Calculated properties

compound, symmetry, system, method, remark, calculated bandgap energy [eV], expt.
Cs2Au2I5Br, Fmm2, -, DFT (PBE), doubtful, 0.66, -
BiSbO2Br2, Imma, -, PBE0@PBE, -, 3.18, -
cesium bismuth bromide perovskite, -, -, DFT (PBEsol), -, 2.39, "optical gap = 2.46 eV (layered vacancy-ordered perovskite, powder, UV-vis reflectance)"
Sc3InAl2N6, Cm, -, PBE0, -, 3.05, -
3R-molybdenum disulfide, -, "freestanding sheet, 2L", HSE06@PBE, -, 1.76, -
wurtzite aluminum arsenide, P6_3mc, "(11-20) slab, film thickness 8.0 Å", PBE0@PBE, -, 2.99, bulk AlAs (F-43m): band gap = 2.16 eV (approximate)
TiNiGe, Pnma, -, MS2, -, 0.00, -
antimony selenide (Sb2Se3), Pnma, "freestanding sheet, 4L", PBE+D3(BJ), -, 0.77, bulk Sb2Se3 (Pnma): band gap = 1.2 eV (300 K)
4H-SnS2, P63mc, "sheet, 2 layers", PBE+D3, -, 1.54, "bulk SnS2 (4-layer polytype, P63mc): band gap = 2.22 eV (optical absorption)"
LaMn2Ir2As12, C2/m, -, HSE06 hybrid DFT, -, 0.00, -
CaF2-type cobalt disilicide, -, "(111) slab, film thickness 9.3 Å", DFT (PBE), -, 0.00, -
ZrSiC2, P6_3mc, "(11-20) slab, film thickness 8.2 Å", HSE06@PBE, "doubtful: the cells may differ in a second way, such as a distortion that only some of them made, so their differences needn't come from the stated change", 1.66, -
In2GaP3, I-4m2, -, HSE06@PBE, -, 1.61, -
α-cristobalite-like carbon dioxide, -, "(100) slab, film thickness 6.0 Å", PBE0@PBE, -, 7.66, -
SbAsS3, Pmn2_1, -, PBE0@PBE, -, 2.14, "SbAsS3 (amorphous): optical gap = 1.93 eV (film, 298 K, indirect allowed Tauc fit, as-prepared, optical transmission)"
Ta2NbGe6, -, "film, in (001) orientation,, ~14 Å slab cut parallel to {0001} of the hexagonal parent structure, with Ti occupying the outermost Ta sites", DFT (PBE), -, 0.00, -
Ga2BAs3, Imm2, -, revPBE+D3(BJ), -, 0.64, -
orthorhombic perovskite calcium hafnate, -, -, HSE06@PBE, -, 6.47, -
marcasite-type osmium diphosphide, -, -, HSE03, -, 1.38, "optical gap = 1.2 eV (ceramic, 298 K, approximate, sintered sample, diffuse reflectance)"
Cd4ZnTe5, R3m, "(11-20) surface, 9.1 Å film", HSE06 hybrid DFT, -, 2.23, "Cd0.8Zn0.2Te (alloy, F-43m): optical gap = 1.57 eV (300 K, transmission cut-on energy, optical transmission)"
Li2Na5AgO4, C2/m, -, HSE06@PBE, -, 2.42, -
Zr12Co2AlInSb2, P-6, -, DFT-LDA, -, 0.00, -
SnGeSSe3, Pm, "sheet, 2 layers", rev-vdW-DF2, doubtful: the gap is so narrow that the bands may be crossed or inverted, 0.04, -
CsI, Fm-3m, "(001) surface, 7.6 Å film", HSE06@PBE, -, 4.88, "CsI (B2 (CsCl type), Pm-3m): band gap = 6.4 eV (at zero pressure)"
CoNiSi2, P2_1, "(001) slab, film thickness 4.4 Å", vdW-DF2, -, 0.00, -
PbSnSe2, Pmm2, -, DFT-LDA, -, 0.00, -
lithium telluride (Li2Te), -, "film, in (111) orientation,, ~11 Å thick, outermost Li replaced by Na", HSE03, -, 2.00, -
lanthanum copper oxyselenide (LaCuOSe), P4/nmm, "(100) slab, film thickness 4.0 Å", HSE03, -, 1.90, "bulk LaCuOSe (ZrCuSiAs type, P4/nmm): band gap = 2.8 eV"
Nb2WMoS8, Cm, -, optB88-vdW, -, 0.00, -
iron diantimonide (FeSb2), -, "film, in (001) orientation,, ~8 Å thick, outermost Fe replaced by Co", AM05, -, 0.00, -
hexagonal gallium phosphide, -, "(11-20) slab, film thickness 7.8 Å", DFT (PBE), -, 1.75, "GaP (P63mc): band gap = 2.19 eV (nanostructure, film, 10 K, photoluminescence excitation)"
Tl2ClI, Amm2, "freestanding sheet, 2L", rev-vdW-DF2, -, 1.63, -